Calculated properties

With r²SCAN+rVV10, we obtain for tetragonal FeAlO2F2 (I4_1md, #109) a largest atomic moment of 3.64 μB, a magnetisation of 0.00 T and a lead of parallel spins over the best other order of -326.3 meV per magnetic atom.

Calculations on orthorhombic NiFeSiO4 (Imma, #74) with r2SCAN yield a largest atomic moment of 3.45 μB, a magnetisation of 1.04 T, a size of the spin polarisation at Fermi level of 100 % and a lead of parallel spins over the best other order of 5 meV per magnetic atom.

Calculations on monoclinic NaTiVO4 (P2_1/m, #11) with r2SCAN yield a largest atomic moment of 1.43 μB, a magnetisation of 0.00 T and a lead of parallel spins over the best other order of -6 meV per magnetic atom.

Calculations on tetragonal Eu4As2O (I4/mmm, #139) with r²SCAN+rVV10 yield a largest atomic moment of 6.81 μB, a magnetisation of 1.86 T, a size of the spin polarisation at Fermi level of 97 % and a lead of parallel spins over the best other order of 11 meV per magnetic atom.

Calculations on orthorhombic Na3MnO4 (Pmn2_1, #31) with r²SCAN+U (remark: the magnetic order is undecided) yield a largest atomic moment of 1.56 μB, a magnetisation of 0.20 T and a lead of parallel spins over the best other order of 0.0 meV per magnetic atom.

Calculations on rhombohedral Mn2Co4GeSi (R-3m, #166) with r2SCAN yield a largest atomic moment of 3.11 μB, a magnetisation of 1.30 T, a size of the spin polarisation at Fermi level of 97 % and a lead of parallel spins over the best other order of 79 meV per magnetic atom.

Calculations on triclinic Li3Tl3Gd2F12 (P1, #1) with r²SCAN+rVV10 (remark: the magnetic order is undecided) yield a largest atomic moment of 6.82 μB, a magnetisation of 0.53 T and a lead of parallel spins over the best other order of 0.0 meV per magnetic atom.

With r2SCAN, we obtain for orthorhombic Na2FeF4 (Pbam, #55) (remark: the magnetic order is undecided) a largest atomic moment of 3.40 μB, a magnetisation of 0.54 T and a lead of parallel spins over the best other order of 0.0 meV per magnetic atom.

Calculations on trigonal (H3O)2MnF6 (P321, #150) with r²SCAN+rVV10 yield a largest atomic moment of 2.43 μB, a magnetisation of 0.00 T and a lead of parallel spins over the best other order of -1 meV per magnetic atom.

Calculations on trigonal Fe2TiO6 (P312, #149) with r²SCAN+U yield a largest atomic moment of 4.00 μB, a magnetisation of 0.00 T and a lead of parallel spins over the best other order of -22 meV per magnetic atom.

With r2SCAN, we obtain for MnGe (P63/mmc) a largest atomic moment of 3.32 μB, a magnetisation of 1.10 T, a size of the spin polarisation at Fermi level of 25 % and a lead of parallel spins over the best other order of 105.4 meV per magnetic atom. Measurements on MnGe (B20, P213) find an ordered moment of 1.81 μB (for Mn, neutron powder diffraction). Measurements on MnGe (cubic B20 (FeSi type), P213) find a saturation moment per atom of 1 μB (ceramic, high-field magnetisation).

Calculations on Rb3CuO2I (Fmmm) with r²SCAN+rVV10 yield a largest atomic moment of 0.58 μB, a magnetisation of 0.00 T and a lead of parallel spins over the best other order of -12.3 meV per magnetic atom.